When GeSiO4 in I4_1md, no. 109 ((001) biaxial strain, ε = -3%) is calculated with GGA-PBEsol (remark: without LO-TO splitting), the highest zone-center phonon frequency is 941 cm⁻¹.
We ran PET-OMat-S (machine-learned potential) on CrCo3S4 in P-43m, no. 215 ((001) biaxial strain, ε = +2%) and found that its volume is 17.6 Å³ per atom.
We ran LDA on In2B4PSb5 in P3m1, no. 156 ((0001) biaxial strain, ε = -1.5%) and found that its density of states within about 0.4 eV of the Fermi level is 0.323 states/eV per atom.
When MnAu14Sn in P4/mmm is calculated with r2SCAN+rVV10, the net magnetic moment is 0.29 μB per atom.
In the lab, MnB2 (P6/mmm) shows a formation enthalpy of -63.4 kJ/mol, or -0.219 eV per atom (at 298 K, by high-temperature solution calorimetry). We ran PET-OMat-S (machine-learned potential) on manganese diboride in R-3m, no. 166 and found that its formation energy is -0.34 eV per atom.
When Sc2CrNi9 in P4/mmm, no. 123 (+1% uniaxial strain parallel to [001]) is calculated with PBEsol+DMFT, the theoretical band gap is 0.00 eV.
When Cs3RbSe2 in I-42d, no. 122 is calculated with LDA (remark: doubtful: it includes the strain energy of another functional's geometry), the formation energy is -1.07 eV per atom.
We ran r²SCAN on Y2Zr2S7 in Fd-3m, no. 227 and found that its bulk modulus is 83 GPa.
We ran GGA-PBEsol on Ni2In in Cmcm, no. 63 and found that its formation energy is -0.08 eV per atom.
We ran r²SCAN on VCo in Pm-3m, no. 221 (+3% uniaxial strain parallel to [111]) and found that its volume is 12.2 Å³ per atom.
We ran SevenNet-l3i5 (machine-learned potential) on V6CrRu in Cmmm, no. 65 and found that its formation energy is -0.14 eV per atom.
When C2H6Hg in P21/c (at 2 GPa) is calculated with r2SCAN+rVV10, the hole mass (harmonic mean over directions) is 1.526 m_e.